## SiGe [Pmna], -2% biaxial strain in the (001) plane
GFN1-xTB (tight binding) results
atomic volume: 22.6 Å³/atom

## ordered Sc$_{0.5}$In$_{0.5}$N [R-3m], biaxially strained by +0.8% in the (0001) plane
PW91 results
calculated min. direct gap: 2.083 eV

## YAlO3 [R-3c]
PW91 results
atomic volume: 10.4 Å³/atom
lab value: YAlO3 (P63/mmc): volume = 12.34 Å³/atom (diffraction)

## tetragonal Ru$_2$Si$_3$
HSE06@PBE results
calculated band gap E$_g$: 0.80 eV
lab value: band gap = 0.44 eV (high-temperature, thermal gap)

## B$_6$Al$_2$P$_7$As [P3m1]
DFT (r2SCAN) results
formation energy from the elements: -0.26 eV per atom

## Ga$_2$B$_2$N$_3$Sb [Pmm2]
PET-OMAD-S (machine-learned potential) results
remark: doubtful: it includes the strain energy of another functional's geometry
formation energy from the elements: 0.19 eV per atom

## ordered Ga$_{0.5}$Al$_{0.5}$N [P3m1], biaxially strained by +1.5% in the (0001) plane
DFT (PBE) results
remark: doubtful: it includes the strain energy of another functional's geometry
strain energy E$_s$: -1.953 meV per atom

## Cd$_2$Zn$_2$S$_3$Te [P3m1]
HSEsol results
calculated min. direct gap: 0.366 eV

## Hf$_8$O$_{13}$ [R-3], biaxially strained by -0.8% in the (10-10) plane
PBE0@PBE results
calculated min. direct gap: 2.001 eV

## Au [Im-3m]
DFT (r2SCAN) results
average v$_F$: 14.63 10⁵ m/s
elastic stiffness c11: 143.5 GPa
elastic stiffness c12: 153.4 GPa
elastic stiffness c44: 54.59 GPa

## Pb$_4$Zn$_2$SeTe$_5$ [Pm]
DFT (PBE) results
formation energy from the elements: -0.36 eV per atom

## wurtzite CuBr
GFN1-xTB (tight binding) results
atomic volume: 24.5 Å³/atom
lab value: volume = 23.77 Å³/atom (diffraction)